DFT results

Q: What does PBE0@PBE give for BaMg2P2 (11-20) in P-3m1 (8.8 Å thick film)?
A: The EA is 2.01 eV.

Q: What does PET-OMAD-S (machine-learned potential) give for MoSi2-type Au2Al (110) in I4/mmm (4.7 Å thick film)?
A: The specific surface energy is 0.80 J/m2.

Task: estimate the DFT-PBEsol result for V2HfTa2C5 (010) in Immm (8.8 Å thick film).
Answer: electron work function 3.75 eV

Q: What does DFT-HSE06 give for a sheet of boron nitride (BN) in P-6m2 (3 monolayers)?
A: The EA is 0.82 eV.
In the lab, BN (cubic, F-43m) shows an electron affinity of -0.3 eV.

Task: estimate the DFT-PBE result for tetragonal zirconia (100) (5.4 Å thick film).
Answer: ionization potential 4.69 eV

Q: What does rev-vdW-DF2 give for a Mn atom occupying a W lattice site in TiW2CN2 in P-6m2 (1/8 substitution) (remark: doubtful)?
A: The electronic density of states near the Fermi level (within about 0.4 eV) is 0.334 states/eV per atom.

Q: What does DFT-PBE give for WC-type niobium nitride (11-20) (8.9 Å thick film)?
A: The electron work function is 4.09 eV.
As measured, NbN (phase not stated) has a work function of 3.92 eV.

Task: estimate the PET-OMAD-S (machine-learned potential) result for SrAgAu4 in Cmmm.
Answer: ΔE_f -0.40 eV/atom

Q: What does DFT-r2SCAN give for double perovskite cesium sodium indium chloride (110) (11.1 Å thick film)?
A: The ionization potential is 7.14 eV.

Q: What does DFT-PBEsol give for ordered Hf0.5Ti0.5Ge in P21/m?
A: The smallest interatomic separation is 2.577 Å.

Q: What does r2SCAN+rVV10 give for a sheet of 1T-Sc2CCl2 (1 monolayer)?
A: The mean NN distance is 2.431 Å, the distance between the outermost atomic planes is 5.781 Å and the unit-cell parameter a is 3.428 Å.

Task: estimate the DFT-PBEsol result for the (001) surface of FeB-type TiSi in Pnma (7.4 Å film).
Answer: electronic density of states near the Fermi level (within about 0.2 eV) 1.035 states/eV per atom

Q: What does DFT-PBEsol give for a neutral Ga vacancy defect (site 1 of 2) in ordered In0.5Ga0.5N in P3m1 (simulation box of 32 atoms) (remark: doubtful: the moment doesn't fit the electron count, so bands are partly filled on this k-mesh)?
A: The net spin magnetic moment per cell is 2.75 μB and the maximum spin magnetic moment on a single atom is 0.446 μB.

Q: What does DFT (LDA) give for Pr2Ni2I in P63/mmc?
A: The net magnetization is 0.96 μB/atom.

Task: estimate the DFT (LDA) result for a sheet of ZrSSe in R3m (3 monolayers).
Answer: cleaving energy 0.28 J/m2

Q: What does LDA (VWN) give for 2H-MoTe2 in P63/mmc (remark: doubtful)?
A: The m_h* (harmonic average over directions) is 1.510 m_e.

Task: estimate the DFT-PBEsol result for HfTi2N3 in I4/mmm.
Answer: stiffness matrix element C33 579.7 GPa, stiffness matrix element C44 146.3 GPa, ν (Hill average) 0.236, aggregate compressional wave velocity V_P 7.828 km s⁻¹, transverse acoustic velocity v_T in polycrystalline form 4.602 km s⁻¹ and elastic Debye temperature θ_D 702.0 K

Task: estimate the optB88-vdW result for the (100) surface of CoAl6 in I4/mmm (5.6 Å film).
Answer: electronic density of states near the Fermi level (within about 0.2 eV) 0.489 states/eV per atom

Task: estimate the PBE+D3 result for the (11-20) facet of cesium hexafluorobromate (CsBrF6) in R-3 (8.0 Å thick film).
Answer: calculated E_g (direct) 3.993 eV

Q: What does DFT (LDA) give for ordered Ta0.5Nb0.5C (11-20) in R-3m (9.4 Å thick film)?
A: The specific surface energy is 3.68 J/m2.

Q: What does r2SCAN+D3(BJ)-ATM give for tetragonal strontium titanate (100) in I4/mcm (8.3 Å thick film)?
A: The specific surface energy is 1.41 J/m2.

Q: What does DFT-PBEsol give for fluorite-type cobalt disilicide (110) (9.5 Å thick film)?
A: The electron work function is 4.91 eV.
Experiment gives CoSi2 (Fm-3m) a work function of 4.77 eV (photoemission in ultrahigh vacuum).

Q: What does PBE+D3(BJ) give for a sheet of ordered Sb2Se1.5Te1.5 in Pm (1 monolayer)?
A: The ionization potential is 4.64 eV.

Q: What does DFT (LDA) give for Ti2NP (11-20) in R-3m (6.4 Å thick film)?
A: The calculated band gap is 0.00 eV.

Task: estimate the HSE06@PBE result for GeSnSSe (11-20) in R3m (4.0 Å thick film).
Answer: calculated band gap 1.57 eV

Task: estimate the DFT-r2SCAN result for a W atom occupying a Mo lattice site (next to 4 Ir and 8 Mo) in Mo6IrCu in P4/mmm (with 16.7% tungsten).
Answer: electronic density of states near the Fermi level (within about 0.4 eV) 0.758 states/eV per atom

Task: estimate the DFT-r2SCAN result for MnFePdSi (110) in F-43m (4.1 Å thick film).
Answer: electron work function 4.26 eV

Task: estimate the DFT-PBE result for a Zn atom occupying a Ga lattice site in GaAlNAs in P3m1 (with 25% zinc).
Answer: electronic density of states near the Fermi level (within about 0.4 eV) 0.140 states/eV per atom

Task: estimate the rev-vdW-DF2 result for a sheet of MoSn2S6 in C2/m (1 monolayer).
Answer: mean NN distance 2.485 Å, distance between the outermost atomic planes 3.074 Å, unit-cell parameter a 3.513 Å and cell length b 19.37 Å

Q: What does DFT (LDA) give for ordered CsI0.5Br0.5 in P4/mmm?
A: The calculated largest gap near E_F is 3.735 eV and the calculated E_LUMO − E_HOMO is 3.735 eV.

Task: estimate the PW91 result for BaAu2PbO4 (010) in C2/m (3.8 Å thick film) (remark: doubtful: it includes the strain energy of another functional's geometry).
Answer: specific surface energy 0.44 J/m2

Q: What does LAK give for Si3C in P-4m2 (biaxially strained by +1.2% in the (001) plane)?
A: The electronic density of states near the Fermi level (within about 0.4 eV) is 0.077 states/eV per atom.